We ran r2SCAN meta-GGA on LaTaSi₃ (space group P6₃/mmc) and found that its mean atomic volume is 19.4 Å³/atom.

We ran r2SCAN meta-GGA on CuMnGaSe3 (space group Cc) and found that its mean atomic volume is 22.8 Å³/atom.

When CdMnSnO4 (space group Imma) is calculated with r2SCAN+U, the mean atomic volume is 13.3 Å³/atom.

We ran r2SCAN meta-GGA on MgSO4 (space group Cmcm) and found that its mean atomic volume is 11.0 Å³/atom. Measurements on it find a volume of 11.03 Å³/atom (300 K, diffraction).

We ran r2SCAN meta-GGA on Sc4GeS3 (space group Cmmm) and found that its mean atomic volume is 18.6 Å³/atom.

We ran r2SCAN meta-GGA on Y3Si6N11 (space group P4bm) and found that its mean atomic volume is 11.9 Å³/atom.

We ran r2SCAN meta-GGA on Pd₃Sn₂As (space group Cmc2₁) and found that its mean atomic volume is 18.9 Å³/atom.

We ran DFT (PBEsol) on MnP-type MoAs (space group Pnma) and found that its mean atomic volume is 15.9 Å³/atom.

When GdCrTeO₆ (space group P3̄1c) is calculated with r2SCAN+U, the mean atomic volume is 12.6 Å³/atom.

We ran r2SCAN meta-GGA on Sc₂In₃ (space group P4/m) and found that its mean atomic volume is 22.6 Å³/atom.

When NaNdBr₄ (space group P1̄) is calculated with r2SCAN meta-GGA, the mean atomic volume is 31.6 Å³/atom.

We ran r2SCAN meta-GGA on Ga₇Pb₂ (space group P3̄1m) and found that its mean atomic volume is 22.5 Å³/atom.

When τ-Ni₂₀Al₃B₆ is calculated with r2SCAN meta-GGA, the mean atomic volume is 9.6 Å³/atom.

When DyMn₆Sn₆ (space group P6/mmm) is calculated with r2SCAN meta-GGA, the mean atomic volume is 19.3 Å³/atom.

We ran HSE06 hybrid DFT on Cd2BeTe3 (space group Cmc21) and found that its mean atomic volume is 30.3 Å³/atom.

When ZnBeS₂ (space group R3m) is calculated with HSE06+D3, the mean atomic volume is 16.5 Å³/atom.

When Gd₃AlO (space group Pm3̄m) is calculated with r2SCAN+rVV10, the mean atomic volume is 21.6 Å³/atom.

When ScNbO4 (space group Cmcm) is calculated with r2SCAN meta-GGA, the mean atomic volume is 11.9 Å³/atom.

When AlSiCN (space group P3m1) is calculated with HSE06 hybrid DFT, the mean atomic volume is 10.3 Å³/atom.

We ran r2SCAN meta-GGA on Te₂SeO₇ (space group Pmn2₁) and found that its mean atomic volume is 15.7 Å³/atom.

We ran r2SCAN meta-GGA on Sr3Al2O6 (space group Cm) and found that its mean atomic volume is 16.9 Å³/atom.

When Ca₃N (space group P3̄m1) is calculated with r2SCAN+rVV10, the mean atomic volume is 27.6 Å³/atom.

We ran HSEsol on NaMgPS₄ (space group I4̄) and found that its mean atomic volume is 25.3 Å³/atom.

When YS2 (space group C2/m) is calculated with HSE06 hybrid DFT, the mean atomic volume is 22.8 Å³/atom.

When KV2Te3 (space group P21/m) is calculated with r2SCAN+rVV10, the mean atomic volume is 29.0 Å³/atom.

When chalcopyrite MgSiAs2 (space group I-42d) is calculated with HSE06+D3, the mean atomic volume is 22.4 Å³/atom.

We ran r2SCAN+rVV10 on calcium carbide-III (space group C2/m) and found that its mean atomic volume is 16.0 Å³/atom. Experimentally, CaC2 (P-1) has a volume of 16.32 Å³/atom (diffraction).

We ran r2SCAN meta-GGA on Sr2Rh2Zn (space group Immm) and found that its mean atomic volume is 22.4 Å³/atom.

When Ba2SrB18 (space group P4/mmm) is calculated with r2SCAN meta-GGA, the mean atomic volume is 10.9 Å³/atom.

We ran r2SCAN+rVV10 on Ba₂As (space group R3̄m) and found that its mean atomic volume is 50.4 Å³/atom. Measurements on Ba2As (I4/mmm) find a volume of 38.07 Å³/atom (diffraction).

When Bi2Te3-type indium(III) telluride (space group R3̄m) is calculated with rev-vdW-DF2, the mean atomic volume is 30.8 Å³/atom. In the lab, In2Te3 (F-43m) shows a volume of 35.18 Å³/atom (diffraction).

When wurtzite-stannite copper zinc silicon selenide is calculated with HSE06 hybrid DFT, the mean atomic volume is 21.5 Å³/atom.